Formula	Symmetry	System	measured	Theory	Remark	Result
La₂AgCuSi₂	P6̄m2, hexagonal	Cd at the Ag position, 1 in 4	-	PBE+D3	doubtful: it includes the strain energy of another functional's geometry	substitutional energy 0.27 eV
Mo3Re	P4/mmm	neutral Mo vacancy (next to 4 Mo and 4 Re), 32-atom cell, Re-rich	-	r2SCAN meta-GGA	-	defect formation energy 2.39 eV
Fe₂Co₅	-	(100) slab, about 8 Å thick ({310} on the underlying cubic axes), with Ti for the outermost Fe	-	r2SCAN meta-GGA	doubtful	density of electronic states g(E) within roughly 0.2 eV on either side of the Fermi level 0.788 states/eV per atom; degree of spin polarisation around E_F -57.67 %; maximum spin magnetic moment on a single atom 2.795 μ_B
strontium telluride (SrTe)	-	(110) slab, about 9 Å thick	-	GGA-PBEsol	-	EA 2.61 eV
La₂CoNi₇Zn₂	P6̄m2, hexagonal	-	-	GGA-PBEsol	-	net spin moment 0.15 μ_B/atom
ReMoO₆	P4mm, tetragonal	F at the O position (next to 2 Re), 16.7% F	-	r2SCAN+rVV10	-	density of electronic states g(E) within roughly 0.4 eV on either side of the Fermi level 0.303 states/eV per atom
sodium bismuthide (Na₃Bi)	-	(110) slab, about 13 Å thick, with Au for the outermost Na	-	r2SCAN+D4	-	work function Φ 3.87 eV
zinc-blende CuCl	F-43m	(110) surface, 13.4 Å film	-	GGA-PBE	doubtful: the cells may differ in a second way, such as a distortion that only some of them made, so their differences needn't come from the stated change	E_vac − E_VBM 5.05 eV
YPtSb	F-43m	(110) surface, 13.8 Å film	bulk YPtSb (F-43m): band gap 0.16 eV (high-temperature resistivity)	LDA (VWN)	-	calculated energy band gap 0.00 eV
ordered GaAs₀.₅Sb₀.₅	P3m1, trigonal	S at the As position, 25% S	-	r2SCAN+D3(BJ)	-	density of electronic states g(E) within roughly 0.4 eV on either side of the Fermi level 0.192 states/eV per atom
Zr6CoAlGa	P-6	-	-	GGA-PBE	-	calculated energy band gap 0.00 eV
FeC₂N₂Te₂	C2/m, monoclinic	2D sheet, 1 layer	-	DFT-LDA	doubtful	m_e* 0.65 m0